First-principles data

At the r2SCAN level, orthorhombic NaO in Immm shows an orientationally averaged effective hole mass (harmonic average) of 2.755 m_0.

According to PBE, La2ScLuO6 in Pm has an average distance from the Sc site to its 7 nearest neighbors of 2.415 angstrom.

According to PBEsol, MnB2 in P6/mmm (remark: not the ground state) has a formation energy from the elements of -0.33 eV atom⁻¹. In the lab, it shows a formation enthalpy of -94.14 kJ/mol (298 K).

According to PBE+D3(BJ), zinc-blende InP in F-43m (-2% uniaxial strain along [111]) (remark: without LO-TO splitting) has an ω_max(Γ) of 305 cm-1. Measurements on unstrained InP (zinc blende (B3), F-43m) find a highest zone-centre phonon of 306.9 cm⁻¹ (confocal micro-Raman).

According to LDA, GaAlAsP in Cm (+1.5% uniaxial strain along [100]) (remark: doubtful: the result may owe much to the strain of another method's geometry) has an effective mass of electrons of 0.12 m_0.

At the PBEsol level, LiAu3 in Pm-3m shows an a-axis length of 3.983 angstrom, a crystallographic density D_x of 15.71 g/cm3 and a mean nearest-neighbour (NN) spacing of 2.816 angstrom. Experiment gives LiAu3 (Pm-3m) a = 3.973 Å (diffraction).

At the PET-OMAD-S (machine-learned potential) level, Pt2Mo-type VNi2 (+1.5% biaxial strain in the (010) plane) shows a mean atomic volume of 11.1 Å³/atom. In the lab, unstrained VNi2 (Immm) shows a volume of 11.57 Å³/atom (diffraction).

According to PBE, trigonal GaAlP2 in P3m1 (on the lattice of GaAlAs2) has a VRH shear modulus G of 42.62 GPa, a VRH Young's modulus of 96.33 GPa, an elastic constant C11 of 105.1 GPa, an elastic constant C12 of 17.42 GPa and an elastic constant C13 of 7.63 GPa.

At the PET-OMat-S (machine-learned potential) level, tetragonal MnFe3 in P4/mmm shows a mean atomic volume of 11.2 Å³/atom.

According to PBE, rutile NiF2 in P42/mnm (remark: doubtful) has a minimum optical phonon frequency ω_min at the Γ point (imaginary modes negative) of 104.3 cm-1.

At the HSE06 level, hexagonal WSi2 shows a theoretical bandgap of 0.49 eV. When WSi2 (hexagonal, P6222) is measured, the band gap is 0.4 eV (film, resistivity vs temperature).

According to PBEsol, tetragonal HfSiO4 in I41/amd (+3% shear strain between [110] and [001]) has a theoretical E_g (direct) of 5.755 eV.

According to SevenNet-l3i5+D3(BJ) (machine-learned potential), Nb2O5 in P2/m has a mean atomic volume of 14.3 Å³/atom. Experimentally, Nb2O5 (C2/c) has a volume of 11.91 Å³/atom (diffraction).

At the LDA level, tetragonal Ba2ZrTiO6 in P4mm (-2% uniaxial strain along [100]) shows a strain energy E_s of 4.568 meV atom⁻¹ and a longitudinal stress in uniaxial tension (+) or compression (−) of -5.566 GPa.

According to rev-vdW-DF2, rhombohedral PbSi4C2Ge3 in R3m (+1.2% biaxial strain in the (0001) plane) has a strain perpendicular to the (0001) plane of -0.389 %.

At the PBEsol level, Ca2AgSn in Amm2 (-0.8% uniaxial strain along [001]) shows a mean atomic volume of 26.7 Å³/atom.

At the PBEsol level, tetragonal KScF4 in I-4m2 shows a formation energy from the elements of -3.45 eV atom⁻¹.

At the LDA level, monoclinic Al6PAs5 in Cm shows a theoretical bandgap of 1.49 eV.

At the PBE+D3(BJ) level, orthorhombic SiS2 in Ibam (at 8 GPa) shows an effective mass of electrons of 0.52 m_0.

According to LDA, hexagonal CoSb6S2 in P-62m has a DOS at E_F of 0.749 states/eV per atom.

At the SevenNet-l3i5+D3(BJ) (machine-learned potential) level, trigonal Ga4TeSeS2 in P3m1 shows a minimum optical phonon frequency ω_min at the Γ point (imaginary modes negative) of 14.60 cm-1.

According to PBEsol, trigonal MgCdSe2 in P3m1 (on the lattice of MgCdS2) (remark: without LO-TO splitting) has an ω_max(Γ) of 345 cm-1.

At the PBEsol level, monoclinic Sc7Cl10 in C2/m (-1% biaxial strain in the (001) plane) shows an a-axis length of 18.60 angstrom, a lattice constant b of 3.463 angstrom, a lattice parameter c of 12.29 angstrom, a crystallographic density D_x of 2.810 g/cm3, a mean nearest-neighbour (NN) spacing of 2.501 angstrom and a min. Sc–1NN distance of 2.421 angstrom. Experimentally, Sc7Cl10 (C2/m) has a = 18.62, b = 3.537, c = 12.25 Å (single crystal, single-crystal X-ray diffraction, on the paper's own axes).

At the PBE level, rhombohedral SiC in R-3m (-0.8% uniaxial strain along [11-20]) shows a strain energy E_s of 0.977 meV atom⁻¹ and a longitudinal stress in uniaxial tension (+) or compression (−) of -3.519 GPa.

According to PBE, rhombohedral TmCo12B6 in R-3m (remark: 4f levels left out) has a theoretical k-mesh bandgap (can be wider than the actual bandgap, values under 0.1 eV given as 0) of 0.00 eV.

At the PBEsol level, hexagonal BaHfNi4Al6 in P6/mmm (-3% uniaxial strain along [1-100], other dimensions held) shows a DOS within ~0.4 eV of E_F of 0.551 states/eV per atom, a strain energy E_s of 7.705 meV atom⁻¹ and a longitudinal stress in uniaxial tension (+) or compression (−) of -5.600 GPa.

According to LDA, rhombohedral SbAlPAs in R3m has a mean atomic volume of 26.0 Å³/atom.

According to PBE, orthorhombic Hf3TiS8 in Pmm2 (remark: without LO-TO splitting) has an ω_max(Γ) of 382 cm-1.

At the PET-OMAD-S (machine-learned potential) level, tetragonal SnGeP2 in I-42d shows a mean atomic volume of 22.0 Å³/atom.

According to PBEsol, tetragonal Ti2HfCN2 in I4/mmm (-4.5% uniaxial strain along [001], other dimensions held) has a DOS within ~0.2 eV of E_F of 0.331 states/eV per atom, a strain energy E_s of 50.40 meV atom⁻¹ and a longitudinal stress in uniaxial tension (+) or compression (−) of -37.92 GPa.

At the PBE+D3(BJ) level, rhombohedral Al2TeSe in R3m shows a minimum optical phonon frequency ω_min at the Γ point (imaginary modes negative) of 54.25 cm-1 and an average ε_∞ of 7.725.

At the LDA level, monoclinic ZrWC in Pm (remark: doubtful: it includes the strain energy of another functional's geometry) shows an energy relative to the Ima2 ordering of -20.80 meV atom⁻¹.